DFT results

| formula | space group | expt. | functional | result |
|---|---|---|---|---|
| tetragonal BaAg2GeAs | No. 107 | - | phonons alone in r2SCAN, at 300 K | mean free path of electrons at 300 K in r2SCAN 10.0 nm |
| orthorhombic LaPtH3 | No. 63 | - | r2SCAN+rVV10 | spin polarisation of the current, negative for the minority spin 0.0 %; root-mean-square Fermi velocity 5.28 10⁵ m/s; lowest plasma frequency of any direction 2.42 eV; resistivity times mean free path 13.1 10⁻¹⁶ Ω m²; resistivity times mean free path, along the best axis 9.1 10⁻¹⁶ Ω m²; resistivity times mean free path, along the worst axis 39.4 10⁻¹⁶ Ω m² |
| orthorhombic LiBaPbSn | No. 63 | - | phonons alone in PBEsol, at 300 K | mean free path of electrons at 300 K 5.0 nm |
| CuHgSCl | Pmma | - | r2SCAN+D4 | net moment 0.00 μB/atom |
| LiMgPtSb | F-43m | - | r2SCAN meta-GGA | share of sunlight that a flat surface absorbs 55 %; plasmonic quality −ε1/ε2 at 633 nm 0.00; reflectance at 633 nm 44 %; transmittance of daylight through a film 10 nm thick 27 %; contrast of the reflectance between polarisations at 633 nm 0 points; ratio of the second-greatest to the greatest of the three principal plasma energies 1 |
| WSe2 | P-6m2 | WSe2 (P63/mmc): volume = 20.26 Å³/atom (diffraction) | r2SCAN+rVV10 | volume 22.6 Å³/atom |
| tetragonal CsCdIBr2 | No. 123 | - | r2SCAN+rVV10, averaged at 300 K | mean hole mass 1.21 mₑ |
| orthorhombic TlC2N3 | No. 44 | - | r2SCAN+rVV10 | volume 17.2 Å³/atom |